DFT results

formula & space group & method & result & experimental value \\
\hline
CsCl-type LuPd & Pm$\bar{3}$m & DFT (PBE) & unit cell dimension a 3.450 angstrom & a = 3.415 Å (diffraction) \\
C14 TaFe$_2$ & - & hybrid DFT (HSE06) & unit cell dimension a 4.943 angstrom; c-axis length 8.020 angstrom & a = 4.8, c = 7.84 Å (MgZn2 type (C14)) \\
sulvanite Cu3NbS4 & P-43m & optB88-vdW & unit cell dimension a 5.500 angstrom & a = 5.5 Å (X-ray diffraction) \\
LaB$_4$ (lanthanum tetraboride) & P4/mbm & revPBE+D3 & unit cell dimension a 7.230 angstrom; c-axis length 4.144 angstrom & a = 7.32, c = 4.181 Å (tetragonal) \\